We ran r2SCAN+rVV10 on magnesium arsenide (Mg3As2) (#137) and found that its mean atomic volume is 23.5 Å³/atom. In the lab, Mg3As2 (Pn-3m) shows a volume of 22.70 Å³/atom (diffraction).